Calculations on ZrCs$_{2}$Cl$_{6}$ (P$\bar{3}$m1, No. 164) (+1.5% strain applied along the [1$\bar{1}$00] axis) with r2SCAN meta-GGA yield an atomic volume of 31.7 A^3/atom. Experiment gives unstrained ZrCs2Cl6 (Fm-3m) a volume of 31.50 Å³/atom (diffraction). With vdW-DF3-opt2, we obtain for ZnCu$_{2}$GeTe$_{4}$ (I$\bar{4}$, No. 82) (+2% strain applied along the [100] axis) an atomic volume of 27.5 A^3/atom. Calculations on AgLiCl$_{2}$ (I$\bar{4}$2d, No. 122) with r2SCAN meta-GGA yield a lattice parameter a of 5.793 Å, a c lattice constant of 11.07 Å, a mass per unit volume of 3.321 g/cm^3 and a nearest-neighbor distance averaged over all atoms of 2.418 Å. With CAM-B3LYP, we obtain for AgAcOS (P4/nmm, No. 129) an elastic stiffness coefficient c$_{33}$ of 88.18 GPa, an elastic stiffness coefficient c$_{44}$ of 26.59 GPa, a Poisson's ratio (Hill) of 0.294, a polycrystalline longitudinal elastic wave velocity v$_{l}$ of 3.871 km/s, a transverse elastic wave velocity in the polycrystal of 2.092 km/s and an elastic Debye temperature θ$_{D}$ of 253.3 K. Calculations on GaAgO$_{2}$ (I$\bar{4}$2d, No. 122) with DFT (PBEsol) (remark: without LO-TO splitting) yield a top zone-centre optical mode of 716 cm⁻¹. Experimentally, GaAgO2 (3-layer polytype, R-3m) has a highest zone-centre phonon of 674 cm⁻¹ (powder, Raman). With DFT (PBEsol), we obtain for TaTiGe (I4/mmm, No. 139) (remark: without LO-TO splitting) a top zone-centre optical mode of 275 cm⁻¹. With DFT-LDA, we obtain for GaSiSb (P$\bar{3}$m1, No. 164) an incompressibility of 64 GPa. With DFT-LDA, we obtain for BaSrSi (F-43m) a lowest optical-branch frequency at the BZ center (negative for an imaginary mode) of 98.62 cm⁻¹. With sX-LDA, we obtain for tetragonal SiS$_{2}$ (I$\bar{4}$2d, No. 122) ((100) plane strained biaxially by +1.6%, remaining dimensions unchanged) a calculated direct gap E$_{g}$,dir of 3.914 eV. Calculations on ZnCu$_{2}$GeTe$_{3}$S (Cm, No. 8) (ε = +3.6% along [010], all other strain components zero) with DFT (PBEsol) (remark: without LO-TO splitting) yield a top zone-centre optical mode of 290 cm⁻¹. Calculations on Al$_{2}$VTi$_{3}$C$_{2}$ (P3m1, No. 156) with HSE06 hybrid DFT yield an electronic DOS in a window of about ±0.2 eV centered on the Fermi energy of 0.246 states/eV per atom, a G$_{VRH}$ of 132.1 GPa, a Young's modulus E in the Hill approximation of 313.5 GPa, an elastic stiffness coefficient c$_{11}$ of 353.6 GPa, an elastic stiffness coefficient c$_{12}$ of 76.09 GPa and an elastic stiffness coefficient c$_{13}$ of 81.53 GPa. With vdW-DF2, we obtain for Sc3BiSeTe5 (Cm) (-1% biaxial strain in the (100) plane) a total energy per atom referenced to zero strain of 1.670 meV/atom and an average in-plane stress (tensile positive) of -0.744 GPa. Calculations on ReZrSe$_{3}$Te (P3m1, No. 156) (4 GPa) with MS-B86bl yield an electronic DOS in a window of about ±0.2 eV centered on the Fermi energy of 0.639 states/eV per atom. Calculations on In$_{4}$As$_{3}$Bi (P$\bar{4}$3m, No. 215) with MACE-MPA-0 (machine-learned potential) (remark: without LO-TO splitting) yield a top zone-centre optical mode of 192 cm⁻¹. Calculations on SnGe (P$\bar{3}$m1, No. 164) (1 GPa) with r2SCAN meta-GGA yield a lattice parameter a of 4.282 Å, a c lattice constant of 7.175 Å, a mass per unit volume of 5.578 g/cm^3, a nearest-neighbor distance averaged over all atoms of 2.609 Å, a minimum first-shell distance around Sn of 2.643 Å and a longest Sn–neighbour distance in the first coordination sphere of 2.736 Å. Calculations on Hf$_{3}$C$_{2}$N (P$\bar{3}$m1, No. 164) with r2SCAN meta-GGA yield a phonon-limited in-plane resistivity ρ$_{ab}$ at 300 K of 8.772 micro-ohm cm, an e-ph resistivity at 300 K (I ∥ c) of 15.35 micro-ohm cm, a λ$_{e}$-ph of 0.286 and a conduction-electron mean free path at 300 K of 16.34 nm.